Benchmark for C4H2CsN3O4 (P21/c)

### Volume
| source | value | notes |
|---|---|---|
| r2SCAN+rVV10 | 12.1 Å³/atom | calculated |
| measured | 12.92 Å³/atom | 298 K, diffraction |